DFT results

With r2SCAN0, we obtain for chromite (FeCr₂O₄) a bulk modulus of 208 GPa. As measured, it has a bulk modulus of 203.3 GPa (chromite, spinel, single crystal, 298 K, adiabatic).

Calculations on L12 NbRh₃ with RPBE yield a bulk modulus of 238 GPa.

Calculations on corundum-type vanadium sesquioxide in R-3c with revPBE+D3 yield a bulk modulus of 212 GPa. When V2O3 (R-3c) is measured, the bulk modulus is 170.4 GPa (α-Al2O3 type (trigonal), single crystal, 298 K, adiabatic, Hill average, ultrasonic pulse).

With PET-OMat, Reuss's bound at 300 K, on a structure that the potential relaxed and DFT didn't, we obtain for post-perovskite CaPtO₃ a bulk modulus of 137 GPa.

With rev-vdW-DF2, we obtain for Bi4Ge3O12 in I-43d a bulk modulus of 57 GPa.

With HSE06+D3, we obtain for η-Ti₄Ni₂O a bulk modulus of 207 GPa.

Calculations on C14 Laves phase TiCr₂ with r2SCAN+rVV10 yield a bulk modulus of 216 GPa. When TiCr2 (P63/mmc) is measured, the bulk modulus is 159 GPa (C14).

With B3LYP, we obtain for spinel ZnGa2O4 in Fd-3m a bulk modulus of 183 GPa. As measured, it has a bulk modulus of 233 GPa (spinel).

With revPBE, we obtain for lacunar spinel GaV₄S₈ in F-43m a bulk modulus of 67 GPa. Experimentally, GaV4S8 (F-43m) has a bulk modulus of 116.3 GPa (single crystal, 295 K, single-crystal synchrotron X-ray diffraction in a diamond anvil cell).

Calculations on L12 ZrRh₃ in Pm-3m with BLYP yield a bulk modulus of 186 GPa.

With BLYP, we obtain for inverse spinel iron orthotitanate in Imma a bulk modulus of 148 GPa. Measurements on Fe2TiO4 (spinel, Fd-3m) find a bulk modulus of 147 GPa.

With SCAN, we obtain for galena (PbS) in Fm-3m a bulk modulus of 56 GPa. Measurements on PbS (Fm-3m) find a bulk modulus of 52.8 GPa.

With BEEF-vdW, Reuss's bound, as under hydrostatic pressure, we obtain for CuMnO₂ in C2/m a bulk modulus of 78 GPa. As measured, it has a bulk modulus of 116 GPa (monoclinic distorted delafossite, powder, synchrotron XRD in diamond anvil cell).

With PBEsol, Reuss's bound at 300 K, on the crystal relaxed again in that, we obtain for PrFe4P12 in Im-3 a bulk modulus of 167 GPa.

Calculations on theta-copper dialuminide in I4/mcm with HSEsol yield a bulk modulus of 110 GPa. In experiments on it, the bulk modulus is 117 GPa (powder, equation of state fit).

With HSE06+D3, Reuss's bound, as under hydrostatic pressure, we obtain for titanium(III) oxychloride (TiOCl) in Pmmn a bulk modulus of 35 GPa. Measurements on it find a bulk modulus of 31 GPa (orthorhombic layered oxyhalide, ambient-pressure phase, 300 K, synchrotron x-ray powder diffraction).